- orthorhombic Ti<sub>4</sub>CN<sub>3</sub> (space group Pmmm), biaxially strained by +4.5% in the (001) plane, cell otherwise fixed: DFT (PBEsol) density of states within about 0.2 eV of the Fermi energy 0.416 states/eV per atom, energy relative to the unstrained structure 74.82 meV per atom, average in-plane stress (tensile positive) 25.86 GPa
- InGa (space group Aem2): r²SCAN+D3(BJ) density of states within about 0.2 eV of the Fermi energy 0.208 states/eV per atom
- cubic Ni<sub>2</sub>RuGe (space group Fm-3m): AM05 density of states within about 0.2 eV of the Fermi energy 1.372 states/eV per atom, Fermi-surface average of v<sub>F</sub> 1.636 10⁵ m/s
- ZnGeSi2N4 (space group I-4), -2% uniaxial strain along [001]: optB88-vdW (remark: doubtful) density of states within about 0.2 eV of the Fermi energy 0.056 states/eV per atom
- cubic LaFeO<sub>3</sub> (space group Pm-3m): RPBE density of states within about 0.2 eV of the Fermi energy 0.482 states/eV per atom, spin polarization near E<sub>F</sub> -63.84 %, largest local spin magnetic moment μ<sub>spin</sub> 2.444 μ_B; vs experimental value: LaFeO3 (Pnma): ordered moment = 3.77 μB (powder, for Fe, time-of-flight neutron diffraction)
- orthorhombic HfTa<sub>2</sub>ZrSi<sub>4</sub> (space group Pmm2), biaxially strained by +2% in the (001) plane, cell otherwise fixed: rev-vdW-DF2 density of states within about 0.2 eV of the Fermi energy 0.479 states/eV per atom
- tetragonal MnFe<sub>7</sub>N<sub>2</sub> (space group P4/mmm): DFT (r2SCAN) density of states within about 0.2 eV of the Fermi energy 0.544 states/eV per atom, spin polarization near E<sub>F</sub> -62.77 %, largest local spin magnetic moment μ<sub>spin</sub> 3.785 μ_B
- WV<sub>2</sub>S<sub>6</sub>, free-standing 2D crystal: DFT (PBE) density of states within about 0.2 eV of the Fermi energy 0.514 states/eV per atom, spin polarization near E<sub>F</sub> 14.91 %, largest local spin magnetic moment μ<sub>spin</sub> 0.257 μ_B
- WMo6 (space group R-3), -3% biaxial strain in the (0001) plane, other dimensions held: DFT (PBEsol) density of states within about 0.2 eV of the Fermi energy 0.586 states/eV per atom, energy relative to the unstrained structure 61.60 meV per atom, average in-plane stress (tensile positive) -22.43 GPa
- α-Pt<sub>2</sub>Si, +1% [001] uniaxial strain: DFT (LDA) density of states within about 0.2 eV of the Fermi energy 0.237 states/eV per atom, Fermi-surface average of v<sub>F</sub> 11.04 10⁵ m/s, energy relative to the unstrained structure 0.796 meV per atom, longitudinal stress in uniaxial tension (+) or compression (−) 1.788 GPa
- tetragonal TiW<sub>4</sub>Ru<sub>5</sub> (space group P4/mmm), biaxial ε<sub>∥</sub> = +2.4%, (001) plane: DFT (LDA) density of states within about 0.2 eV of the Fermi energy 0.908 states/eV per atom
- rhombohedral GeSc<sub>2</sub>Se<sub>2</sub>Te<sub>2</sub> (space group R3m), biaxially strained by +3% in the (0001) plane, cell otherwise fixed: DFT (r2SCAN) density of states within about 0.2 eV of the Fermi energy 0.205 states/eV per atom
- monoclinic CuCo<sub>2</sub>AlO<sub>4</sub> (space group C2/m), at p = 3 GPa: DFT (LDA) density of states within about 0.2 eV of the Fermi energy 0.320 states/eV per atom
- monoclinic Ag<sub>2</sub>Cu<sub>3</sub>NiSn<sub>2</sub> (space group Pm), +3% [001] uniaxial strain: DFT (PBEsol) density of states within about 0.2 eV of the Fermi energy 0.359 states/eV per atom, energy relative to the unstrained structure 4.014 meV per atom, longitudinal stress in uniaxial tension (+) or compression (−) 2.677 GPa
- orthorhombic Pd<sub>2</sub>NiSi<sub>6</sub> (space group Immm): WC+SOC density of states within about 0.2 eV of the Fermi energy 0.294 states/eV per atom
- rhombohedral HfTa<sub>2</sub>Nb<sub>2</sub>C<sub>5</sub> (space group R-3m), biaxial ε<sub>∥</sub> = -1.5%, (0001) plane: DFT (PBEsol) density of states within about 0.2 eV of the Fermi energy 0.288 states/eV per atom
- Li8S (space group Immm), on the lattice of Ag8S: rev-vdW-DF2 density of states within about 0.2 eV of the Fermi energy 0.238 states/eV per atom
- orthorhombic TiMoAl<sub>6</sub> (space group Cmmm): DFT (r2SCAN) density of states within about 0.2 eV of the Fermi energy 0.223 states/eV per atom
- rhombohedral PdFe (space group R-3m): DFT (PBEsol) density of states within about 0.2 eV of the Fermi energy 0.842 states/eV per atom, Fermi-surface average of v<sub>F</sub> 3.906 10⁵ m/s, spin polarization near E<sub>F</sub> -66.42 %, largest local spin magnetic moment μ<sub>spin</sub> 2.837 μ_B; vs experimental value: PdFe (P4/mmm): ordered moment = 2.9 μB (for Fe, neutron diffraction)
- fcc Ir (space group Fm-3m), at p = 5 GPa: rSCAN density of states within about 0.2 eV of the Fermi energy 0.877 states/eV per atom, Fermi-surface average of v<sub>F</sub> 8.224 10⁵ m/s
- tetragonal GeBiGaS<sub>4</sub> (space group I-4m2), at p = 1.5 GPa: DFT (PBEsol) density of states within about 0.2 eV of the Fermi energy 0.162 states/eV per atom
- rhombohedral SnZn<sub>4</sub>SeTe<sub>4</sub> (space group R3m): rev-vdW-DF2 (remark: doubtful) density of states within about 0.2 eV of the Fermi energy 0.219 states/eV per atom
- double perovskite Ba<sub>2</sub>ZnOsO<sub>6</sub>: DFT (PBE) density of states within about 0.2 eV of the Fermi energy 0.468 states/eV per atom, spin polarization near E<sub>F</sub> 95.76 %, largest local spin magnetic moment μ<sub>spin</sub> 0.849 μ_B
- cubic Co (space group Fm-3m): DFT (LDA) density of states within about 0.2 eV of the Fermi energy 1.365 states/eV per atom, Fermi-surface average of v<sub>F</sub> 3.281 10⁵ m/s, spin polarization near E<sub>F</sub> -41.14 %, arithmetic mean of the Voigt and Reuss shear moduli 125.4 GPa, Young's modulus (Voigt–Reuss–Hill average) 323.4 GPa, C<sub>11</sub> 354.8 GPa; vs experimental value: Young's modulus = 199.7 GPa (β (fcc), 298 K), C11 = 225 GPa (298 K); Co (ε, hcp, P63/mmc): shear modulus = 77.3 GPa